## ScAlN2 [R3m, #160], +1.6% uniaxial strain along [1-100]
LDA results
remark: doubtful
conduction-band effective mass: 1.60 m₀

## perovskite KTaO3
PBE results
conduction-band effective mass: 0.40 m₀
measured: electron mass = 0.5 m_e (density-of-states, degenerate n-type, Schottky barrier tunnelling)

## AlB2N3 [I-4m2, #119], -0.5% biaxial strain in the (100) plane
PBEsol+D3(BJ) results
conduction-band effective mass: 0.42 m₀

## Na4H3Cl [Pm-3m, #221]
PBE results
conduction-band effective mass: 0.49 m₀

## NaLi2Sb [Fm-3m, #225]
LDA results
conduction-band effective mass: 0.26 m₀

## half-Heusler TiNiSn [F-43m], at 5 GPa
PBEsol results
conduction-band effective mass: 0.72 m₀
measured: TiNiSn (half-Heusler, F-43m): electron mass = 1.9 m_e (polycrystal, 1.3e+19 carriers per cm³, 298 K, density-of-states, derived from Seebeck coefficient and carrier density, minor Ti6Sn5 and Sn phases, Seebeck and Hall)

## vacancy-ordered double perovskite Cs2SnCl6, +0.5% biaxial strain in the (001) plane
PBEsol results
conduction-band effective mass: 0.55 m₀

## cuprite Cu2O, -1.5% biaxial strain in the (001) plane
PBEsol results
conduction-band effective mass: 0.94 m₀
measured: unstrained Cu2O (cuprite, Pn-3m): electron mass = 0.99 m_e

## rock-salt SrS [Fm-3m], -0.75% biaxial strain in the (001) plane
PBEsol results
remark: doubtful
conduction-band effective mass: 0.40 m₀

## fluorite CdF2 [Fm-3m], at 2.5 GPa
WC results
conduction-band effective mass: 0.37 m₀
measured: CdF2 (Fm-3m) at ambient pressure: electron mass = 0.4 m_e

## MgZnTe2 [P-4m2], -0.5% biaxial strain in the (001) plane
PBE+D3 results
conduction-band effective mass: 0.12 m₀

## Al4P3As [R3m, #160]
PBEsol results
conduction-band effective mass: 0.32 m₀

## CuPt-ordered InGaP2 [R3m]
LDA results
conduction-band effective mass: 0.07 m₀
measured: InGaP2 (partially ordered, R3m): electron mass = 0.08 m_e (film, from linear shift of interface free-electron to acceptor line in GaAs/InGaP2 heterostructure, magneto-photoluminescence)

## CdBeSSe [P3m1]
GLLB-SC results
conduction-band effective mass: 0.23 m₀

## ScAgSe2 [P-3m1, #164], +1.5% biaxial strain in the (0001) plane, other dimensions held
LDA results
conduction-band effective mass: 0.49 m₀

## fluorite CaF2
TPSS results
conduction-band effective mass: 0.56 m₀

## NaN3 [R-3m, #166]
PBEsol+D3(BJ) results
conduction-band effective mass: 1.45 m₀

## InAlN2 [R-3m], +3.38% shear strain between [1-100] and [0001]
LDA (VWN) results
conduction-band effective mass: 0.32 m₀

## BN [F-43m], at 6 GPa
r2SCAN results
conduction-band effective mass: 0.37 m₀

## CdZn2S3 [I-4m2, #119]
GLLB-SC results
conduction-band effective mass: 0.19 m₀

## PbFCl-type CaFCl, +3% biaxial strain in the (001) plane
WC results
conduction-band effective mass: 0.64 m₀

## half-Heusler HfPtGe [F-43m, #216]
LDA results
conduction-band effective mass: 1.02 m₀

## wurtzite ZnO [P63mc]
PBEsol results
conduction-band effective mass: 0.14 m₀
measured: electron mass = 0.27 m_e (hexagonal, 300 K)

## BaCu2Se2 [I4/mmm, #139], -0.5% biaxial strain in the (001) plane
r2SCAN results
conduction-band effective mass: 0.25 m₀

## zinc-blende AlAs [F-43m, #216]
PBE+D3 results
remark: doubtful
conduction-band effective mass: 0.32 m₀
measured: electron mass = 0.71 m_e (low temperature)

## Tl2CdCl4 [I4/mmm, #139], on the lattice of Cs2CdCl4
r2SCAN results
conduction-band effective mass: 0.44 m₀

## ZB InP
PBE results
conduction-band effective mass: 0.04 m₀
measured: electron mass = 0.077 m_e (zincblende, 300 K)

## defect chalcopyrite CdGa2S4 [I-4], at 3 GPa
TASK results
conduction-band effective mass: 0.31 m₀
measured: CdGa2S4 (I-4) at ambient pressure: electron mass = 0.21 m_e (single crystal, along c, 10 K, analysis of measured exciton spectra)

## CdH2O2 [P-3m1, #164]
r²SCAN+D3(BJ) results
conduction-band effective mass: 0.33 m₀

## ScGaN2 [P3m1], -1% biaxial strain in the (0001) plane
PBEsol results
conduction-band effective mass: 0.23 m₀

## Li2CuSb [F-43m]
PBEsol results
conduction-band effective mass: 0.47 m₀

## Al2AsSb [P-4m2, #115]
rSCAN results
conduction-band effective mass: 0.18 m₀